Simulation summary

Compound  Symmetry  Case  Theory  Remark  Result  lab value
Rb2NaRhH6  P-3m1  -  MACE-MPA-0 (machine-learned potential)  -  shear modulus (VRH average) 7.15 GPa; aggregate Young's modulus Y (VRH) 18.59 GPa; elastic modulus C11 31.45 GPa; elastic modulus C12 13.91 GPa; elastic modulus C13 2.25 GPa; elastic modulus C33 39.24 GPa  -
As2 Ir1 Ru1 Sr1  No. 119  -  DFT-r2SCAN  -  enthalpy of formation -0.77 eV per atom  -
RbAgTe  P63/mmc  -  DFT-PBEsol  -  average electron effective mass 0.06 mₑ  -
Ca1 O4 W1  No. 88  +2% [001] uniaxial strain  optB88-vdW  -  E_strain 1.671 meV per atom; uniaxial stress (tension positive) 2.001 GPa  -
MgCdZnO3  P-3m1  -2% uniaxial strain along [0001]  HSEsol  -  computed lowest direct band-gap energy E_dir 2.685 eV  -
N4 Ti1 V1 Zr2  No. 139  at the lattice parameters of Zr2TiNbN4  DFT-r2SCAN  doubtful  density of states N(E) averaged over approximately EF ± 0.2 eV 0.256 states/eV per atom; spin polarisation in the vicinity of the Fermi level -21.48 %; maximum site-projected spin moment 2.100 Bohr magnetons  -
fcc Zn  -  -  DFT-HSE06  -  volume per atom 15.2 Å³ per atom  Zn (P63/mmc): volume = 15.21 Å³/atom (diffraction)
Ca1 Cu1 Ir1 La1  No. 38  -  DFT-r2SCAN  -  density of states N(E) averaged over approximately EF ± 0.2 eV 0.533 states/eV per atom; average band velocity magnitude at EF 4.189 10⁵ m/s  -